{"formula": "BaMgZrTiO6", "sg": "F-43m", "xc": "PBEsol", "remark": "doubtful", "hole effective mass mh* harmonically averaged over directions [m0]": 1.339}
{"formula": "Ba2ZrSnO6", "sg": "P4/mmm, no. 123", "case": "+1% [100] uniaxial strain", "xc": "WC", "hole effective mass mh* harmonically averaged over directions [m0]": 1.354, "E_strain [meV per atom]": 1.172, "uniaxial stress (tension positive) [GPa]": 2.539}
{"formula": "SnSb2Se2Te2", "case": "free-standing 2D crystal, uniaxially strained by +0.8% along a shortest lattice vector", "xc": "r²SCAN", "E_strain [meV per atom]": 0.332, "uniaxial stress as force per unit width (positive for tension) [N/m]": 0.631}
{"formula": "Fe2Pt3PdNi2", "sg": "Pmm2, no. 25", "xc": "PBEsol", "volume per atom [Å^3/atom]": 13.1}
{"formula": "Mo4SSeTe6", "sg": "Pm, no. 6", "case": "+0.75% [010] uniaxial strain", "xc": "rev-vdW-DF2", "volume per atom [Å^3/atom]": 24.0}
{"formula": "NaLiBa6N2", "sg": "P-6m2, no. 187", "case": "+3% biaxial strain in (0001), no Poisson relaxation", "xc": "PW91", "density of states within about 0.2 eV of the Fermi energy [states/eV per atom]": 0.755}
{"formula": "CoBC", "sg": "P-6m2, no. 187", "case": "under 3 GPa pressure", "xc": "PBE", "volumetric change [%]": -1.457}
{"formula": "Na4CuCrF8", "sg": "P4/mmm, no. 123", "xc": "PBE+U", "net spin moment [Bohr magnetons per atom]": 0.32}
{"formula": "KScSn2O6", "sg": "Amm2", "xc": "r²SCAN", "longest Sc bond length in the first coordination shell [angstrom]": 2.234}
{"formula": "cubic BaMoO3", "xc": "PBE", "Poisson's ratio (Hill)": 0.275, "isotropic aggregate VP [km s⁻¹]": 6.574, "transverse elastic wave velocity in the polycrystal [km s⁻¹]": 3.665, "Debye temperature (elastic) [K]": 511.0}
{"formula": "Mo2TiN3", "sg": "P-3m1, no. 164", "case": "under 1.5 GPa pressure", "xc": "rSCAN", "density of states within about 0.2 eV of the Fermi energy [states/eV per atom]": 0.465}
{"formula": "layered LiCoO2", "sg": "R-3m", "case": "-1.5% biaxial strain in the (11-20) plane", "xc": "GLLB-SC", "electron band mass [m0]": 1.78}
{"formula": "wurtzite InSb", "case": "-2% equibiaxial strain in (0001)", "xc": "PBEsol", "remark": "without LO-TO splitting", "maximum zone-center phonon frequency (no LO-TO splitting) [cm-1]": 182, "expt.": "unstrained InSb (zinc blende, F-43m): highest zone-centre phonon 180 cm⁻¹ (Raman spectroscopy)"}
{"formula": "In2Au2SbAs2P", "sg": "Pmm2, no. 25", "xc": "PBE", "volume per atom [Å^3/atom]": 27.2}
{"formula": "Dy5NiPb3", "sg": "P63/mcm", "xc": "PBE", "lattice parameter along the a axis [angstrom]": 9.176, "length of lattice vector c [angstrom]": 6.684}
{"formula": "CdZnSSe", "sg": "Cm", "xc": "PBE", "formation energy per atom [eV atom⁻¹]": -0.67}
{"formula": "HfTiVN3", "sg": "P3m1", "xc": "PBEsol", "density of states within about 0.2 eV of the Fermi energy [states/eV per atom]": 0.491}
{"formula": "TaNb2B2", "sg": "P4/mbm, no. 127", "case": "+3% equibiaxial strain in (001)", "xc": "r²SCAN", "relative change in the (001) interplanar spacing [%]": -1.675}
{"formula": "Y2VPO8", "sg": "I-4m2, no. 119", "case": "-2% equibiaxial strain in (001)", "xc": "B3LYP", "computed minimum direct band gap [eV]": 4.864}
{"formula": "NbWMoSi6", "sg": "Fmm2, no. 42", "case": "-2.4% equibiaxial strain in (001)", "xc": "r²SCAN", "density of states within about 0.2 eV of the Fermi energy [states/eV per atom]": 0.256, "average in-plane normal stress (+ tensile, − compressive) [GPa]": -15.46}
{"formula": "CrGeSeTe", "sg": "R3m", "xc": "MACE-MPA-0 (machine-learned potential)", "C44 [GPa]": 7.61, "Poisson's ratio (Hill)": 0.369, "isotropic aggregate VP [km s⁻¹]": 3.330, "transverse elastic wave velocity in the polycrystal [km s⁻¹]": 1.519, "Debye temperature (elastic) [K]": 178.0}
{"formula": "Ag2PdO2", "sg": "Immm, no. 71", "case": "+2.4% equibiaxial strain in (001)", "xc": "PBE", "E_strain [meV per atom]": 7.826, "average in-plane normal stress (+ tensile, − compressive) [GPa]": 3.708}
{"formula": "LaMn3Si2", "sg": "P6/mmm, no. 191", "case": "in the unit cell of LaOs3Si2", "xc": "PBEsol", "net spin moment [Bohr magnetons per atom]": 1.05}
{"formula": "CuSbBr4", "sg": "P2/m, no. 10", "xc": "LDA", "electron band mass [m0]": 0.32}